Compound  Space group  experimental value  Method  Volume [Å³/atom]
monoclinic KTa2S4  Pm  -  r2SCAN+rVV10  23
K2TeI2Cl4  I4/m  -  r²SCAN  35
cubic LiMgIrAl  F-43m  -  r²SCAN  14
trigonal Rb3IF2  P-3m1  -  r2SCAN+rVV10  29
trigonal NaBiF4 (sodium bismuth tetrafluoride)  P3  -  rev-vdW-DF2  13
trigonal W2MoSe4S2  P3m1  -  r2SCAN+D4  22
hexagonal YPt3H  P63/mmc  -  PBEsol  14
trigonal CaGa2Ge2  P-3m1  -  r²SCAN  22
orthorhombic GeTe (germanium(II) telluride)  Pmn21  GeTe (Fm-3m): volume = 27.16 Å³/atom (diffraction)  optB86b-vdW  27
monoclinic CdCl2·2H2O  C2/m  -  r2SCAN+D4  14
Heusler Ni2ZrIn  -  -  r²SCAN  15
orthorhombic CsZnPS4  I222  -  r2SCAN+rVV10  29
orthorhombic LiSr2NF2  Immm  -  r²SCAN  17
monoclinic SrTaF7  P21/m  -  r²SCAN  13
orthorhombic CuHgSI  Pna21  volume = 26.11 Å³/atom (diffraction)  r2SCAN+rVV10  26
tetragonal KLiZnO2  I-4m2  -  r2SCAN+rVV10  13
rhombohedral Ta2Mo2O11  R-3m  -  r2SCAN+rVV10  15
rhombohedral GaNbF6  R-3  -  r2SCAN+rVV10  14
YBC  C2/m  -  r2SCAN+rVV10  14
OsB  P63/mmc  -  r²SCAN  10
hexagonal ThFe5  P6/mmm  volume = 15.34 Å³/atom (diffraction)  r²SCAN  15
tetragonal CaBeAs2  I4/mmm  -  r²SCAN  19
rhombohedral HBO2 (metaboric acid)  R3  HBO2 (P21/c): volume = 8.87 Å³/atom (diffraction)  r²SCAN  7
orthorhombic sodium borofluoride  -  volume = 12.11 Å³/atom (diffraction)  r²SCAN  12
cubic Cs2TlAlF6  Fm-3m  -  r²SCAN  18
orthorhombic Cs2Na3(CN2)2(N3)  Fmm2  -  r²SCAN  16
NaZr3TiN5  C2/m  -  r²SCAN  12
V3AsN  Cmcm  -  r2SCAN+rVV10  12
hexagonal NaNbTe2  P63/mmc  -  r2SCAN+rVV10  25
monoclinic Ca(OH)2 (calcium dihydroxide)  P21/c  Ca(OH)2 (P-3m1): volume = 11.04 Å³/atom (diffraction)  r2SCAN+rVV10  9
tetragonal Li2CaCeF8  I-4  -  r2SCAN+rVV10  12
Ca2RhH6  Fm-3m  -  r²SCAN  10